Calculations on Rb2HgF2 (space group #129) with r2SCAN yield a mass per unit volume of 5.46 g/cc, an E_hull (compound itself excluded from the hull) of 49 meV/atom and an atomisation energy per atom of 2.99 eV atom⁻¹.
With PBE, we obtain for Hf2AsI2 (space group #166) a volume per atom of 30.6 Å³/atom.
In the lab, La2MoO6 (I-42m) shows a volume of 14.85 Å³/atom (diffraction). With r2SCANh, we obtain for La2MoO6 (space group #121) a volume per atom of 16.5 Å³/atom.
Calculations on CoMnF6 (space group #148) with PBE+U yield a volume per atom of 12.9 Å³/atom.
With PBE, we obtain for La2NiMnO6 (space group P21/c) a mass per unit volume of 6.83 g/cc, an E_hull (compound itself excluded from the hull) of -32 meV/atom and an atomisation energy per atom of 6.04 eV atom⁻¹.
Calculations on IrTeI (space group P63mc) with r2SCAN+rVV10 yield a net spin moment of 0.00 Bohr magnetons per atom.
With HSE06, we obtain for Ba2PdTeO6 (space group Fm-3m) a volume per atom of 14.1 Å³/atom.
As measured, KY2CuS4 (Cmcm) has a volume of 22.50 Å³/atom (diffraction). With PBEsol, we obtain for KY2CuS4 (space group Cmcm) a volume per atom of 21.9 Å³/atom.
Experimentally, KFeF4 (phase not stated) has a Curie-Weiss temperature of -250 K (approximate value). With r2SCAN linear response, we obtain for KFeF4 (space group #63) a spin-wave bandwidth (linear response) of 49 meV, a θCW (linear response) of -425 K and a spin-wave velocity (linear response) of 21.6 km s⁻¹.
With r2SCAN, we obtain for BaNi5Ge3 (space group Cmcm) a mass per unit volume of 7.71 g/cc, an E_hull (compound itself excluded from the hull) of 3 meV/atom, an atomisation energy per atom of 4.50 eV atom⁻¹ and an electronic DOS g(EF) of 0.50 per eV per atom.
Calculations on TlMn3AlO8 (space group #8) with r2SCAN+rVV10 yield a heat of formation of -2.22 eV atom⁻¹.
With r2SCAN+rVV10, we obtain for Rb2Au3As2 (space group #164) a volume per atom of 32.4 Å³/atom.
With PBE, we obtain for UHg2Zn2 (space group #139) a volume per atom of 22.1 Å³/atom.
With r2SCAN, we obtain for Pd6HgAl (space group #123) a mass per unit volume of 11.70 g/cc, an E_hull (compound itself excluded from the hull) of 14 meV/atom, an atomisation energy per atom of 3.98 eV atom⁻¹ and an electronic DOS g(EF) of 0.54 per eV per atom.
With r2SCAN+rVV10, we obtain for Rb2PaTaSe6 (space group #186) a volume per atom of 31.0 Å³/atom.
When CuSiO3 (dehydrated dioptase, R-3) is measured, the band gap is 3.52 eV (powder, 300 K, UV-VIS reflectance). Calculations on CuSiO3 (space group #51) with vdW-DF3-opt2 yield a computed band gap Eg of 0.96 eV.
With HSE06, we obtain for K3NCl6 (space group P3) a computed band gap Eg of 3.83 eV.
Calculations on Re2OsC (space group P-3m1) with r2SCAN yield a volume per atom of 12.2 Å³/atom.
With HSE06, we obtain for NbTe2Cl6 (space group #12) a computed direct gap Eg^dir of 1.62 eV.
With HSE06, we obtain for YAlH6 (space group #166) a computed direct gap Eg^dir of 3.78 eV.
Calculations on Li3Co5O8 (space group #12) with r2SCAN+U yield a heat of formation of -1.49 eV atom⁻¹.
When NpNiSi2 (phase not stated) is measured, the saturation moment per atom is 0.268 μB (5 K, magnetization). Calculations on NpNiSi2 (space group #63) with r2SCAN yield a net spin moment of 0.00 Bohr magnetons per atom.
With r2SCAN+U, we obtain for Cs2CuMoF6 (space group Fm-3m) a volume per atom of 16.7 Å³/atom.
With DD-r2SCANH with spin-orbit coupling, we obtain for Ba2Cd(BO3)2 (space group #166) a DD-r2SCANH minimum direct gap minus fundamental gap of 0.00 eV.